Computed values

When CaC₂ (P-1) is calculated with PET-OMAD-S (machine-learned potential) (remark: without LO-TO splitting), the highest-frequency Γ mode without LO–TO splitting is 1858 cm-1. Experiment gives CaC2 (I4/mmm) a highest zone-centre phonon of 1860 cm⁻¹ (powder).
We ran SevenNet-l3i5 (machine-learned potential) on Mn₅Co₆Cd (Cmmm) (remark: without LO-TO splitting) and found that its highest-frequency Γ mode without LO–TO splitting is 249 cm-1.
When CaMgZnSi₂ (I-4m2) is calculated with HSE06 hybrid DFT (remark: without LO-TO splitting), the highest-frequency Γ mode without LO–TO splitting is 437 cm-1.
When KHgBr₃ (Pm-3m) is calculated with vdW-DF3-opt2 (remark: without LO-TO splitting), the highest-frequency Γ mode without LO–TO splitting is 161 cm-1.
When VZnGa2 (I-4m2) is calculated with GGA-PBEsol (remark: without LO-TO splitting), the highest-frequency Γ mode without LO–TO splitting is 281 cm-1.
When Al₂B₂P₃As (P3m1) is calculated with GGA-PBEsol (remark: without LO-TO splitting), the highest-frequency Γ mode without LO–TO splitting is 711 cm-1.
We ran GAM on beta-Mn₂V₂O₇ (remark: without LO-TO splitting) and found that its highest-frequency Γ mode without LO–TO splitting is 848 cm-1.
We ran PET-OMAD-S (machine-learned potential) on LiCd₂GaTe₄ (I-42m) (remark: without LO-TO splitting) and found that its highest-frequency Γ mode without LO–TO splitting is 314 cm-1.
When Rh₃PtAl₄ (R-3m) is calculated with PET-OMat-S (machine-learned potential) (remark: without LO-TO splitting), the highest-frequency Γ mode without LO–TO splitting is 310 cm-1.
We ran GGA-PBEsol on ordered YAs₀.₇₅P₀.₂₅ (Pm-3m) (remark: without LO-TO splitting) and found that its highest-frequency Γ mode without LO–TO splitting is 238 cm-1.
When Li₃AcAs₂ (P-3m1) is calculated with HSE06 hybrid DFT (remark: without LO-TO splitting), the highest-frequency Γ mode without LO–TO splitting is 390 cm-1.
When HfTi₂C₄ (Immm) is calculated with r2SCAN meta-GGA (remark: without LO-TO splitting), the highest-frequency Γ mode without LO–TO splitting is 784 cm-1.
When La₂FeNiO₆ (R-3) is calculated with PET-OMat-S (machine-learned potential) (remark: without LO-TO splitting), the highest-frequency Γ mode without LO–TO splitting is 593 cm-1.
When SbInF₆ (R-3) is calculated with GGA-PBEsol (remark: doubtful: it relaxed to a cell whose proportions differ from the given one's by over 8%; without LO-TO splitting), the highest-frequency Γ mode without LO–TO splitting is 532 cm-1.
When CoPtNiGa (P4/nmm) is calculated with MACE-MPA-0 (machine-learned potential) (remark: without LO-TO splitting), the highest-frequency Γ mode without LO–TO splitting is 217 cm-1.
We ran r2SCAN meta-GGA on Fe₆Al₂O (Fm-3m) (remark: doubtful; without LO-TO splitting) and found that its highest-frequency Γ mode without LO–TO splitting is 436 cm-1.
We ran PET-OMat-S (machine-learned potential) on ordered Cs₂Rb₀.₅K₀.₅As (P-62m) (remark: without LO-TO splitting) and found that its highest-frequency Γ mode without LO–TO splitting is 103 cm-1.
When KTlBr₂ (R-3m) is calculated with N12 (remark: without LO-TO splitting), the highest-frequency Γ mode without LO–TO splitting is 116 cm-1.
When Sc2GaAlN4 (I-4) (+3% uniaxial strain along [110], other dimensions held) is calculated with GGA-PBEsol (remark: without LO-TO splitting), the highest-frequency Γ mode without LO–TO splitting is 613 cm-1.
When YRu₂Cd₃ (P6/mmm) is calculated with HSE06 hybrid DFT (remark: without LO-TO splitting), the highest-frequency Γ mode without LO–TO splitting is 264 cm-1.
When C₇H₇NO₃Te (P-1) is calculated with rVV10 (remark: without LO-TO splitting), the highest-frequency Γ mode without LO–TO splitting is 3142 cm-1.
When WPt₅ (P-62m) is calculated with PET-OMAD-S (machine-learned potential) (remark: without LO-TO splitting), the highest-frequency Γ mode without LO–TO splitting is 187 cm-1.
When BaPbGe₂O₆ (Fm-3m) is calculated with WC (remark: without LO-TO splitting), the highest-frequency Γ mode without LO–TO splitting is 712 cm-1.
We ran rVV10 on C₅H₁₂N₂S (P2₁/c) (remark: without LO-TO splitting) and found that its highest-frequency Γ mode without LO–TO splitting is 3243 cm-1.
When NiPd₃Ge₄ (Pm) is calculated with SevenNet-l3i5 (machine-learned potential) (remark: without LO-TO splitting), the highest-frequency Γ mode without LO–TO splitting is 223 cm-1.
When FeCo₉Pt₂ (P3m1) is calculated with EAM (force field) (remark: without LO-TO splitting), the highest-frequency Γ mode without LO–TO splitting is 315 cm-1.
We ran GGA-PBEsol on ordered Sn₀.₅GeSi₁.₅N₄ (Cc) (remark: without LO-TO splitting) and found that its highest-frequency Γ mode without LO–TO splitting is 1004 cm-1.
We ran optPBE-vdW on AuSbO2 (P63/mmc) (remark: without LO-TO splitting) and found that its highest-frequency Γ mode without LO–TO splitting is 580 cm-1.
When NbAuGa (P6₃/mmc) is calculated with PET-MAD-S 1.6 (machine-learned potential) (remark: without LO-TO splitting), the highest-frequency Γ mode without LO–TO splitting is 213 cm-1.
When C₁₀H₈Br₂Fe (P2₁) is calculated with PET-OMat-S+D3(BJ) (machine-learned potential) (remark: without LO-TO splitting), the highest-frequency Γ mode without LO–TO splitting is 3184 cm-1. When it is measured, the highest zone-centre phonon is 3110 cm⁻¹ (powder, 295 K, FTIR in KBr pellet).
We ran GGA-PBEsol on CaLaPd₂Si₄ (Amm2) (remark: without LO-TO splitting) and found that its highest-frequency Γ mode without LO–TO splitting is 380 cm-1.
We ran PET-OMat-S (machine-learned potential) on La₂Zn₅In₃ (P-4m2) (remark: without LO-TO splitting) and found that its highest-frequency Γ mode without LO–TO splitting is 199 cm-1.